DFT results

Formula; Symmetry; System; lab value; Method; Volume [Å³ per atom]
Ge5Si3C6; Cm; (001) in-plane biaxial strain of +2%; -; PET-OMat-S (machine-learned potential); 13
V6C3O; R3; -; -; DFT (r2SCAN); 10
Al3In5N4Sb4; R3m; -; -; DFT (PBEsol); 20
AlAu2Pd3; Cmmm; (001) in-plane biaxial strain of -3%; -; DFT (PBEsol); 15
Ni4BSi; P4/mmm; -; -; PET-OMat-S (machine-learned potential); 11
IrSe2; Pa-3; -; IrSe2 (Pnma): volume = 19.35 Å³/atom (diffraction); PET-MAD-S 1.6 (machine-learned potential); 19
Pb4CuMnSc2; Amm2; -; -; SevenNet-l3i5 (machine-learned potential); 23
MgMnNb6; Pm-3; -; -; DFT (PBEsol); 17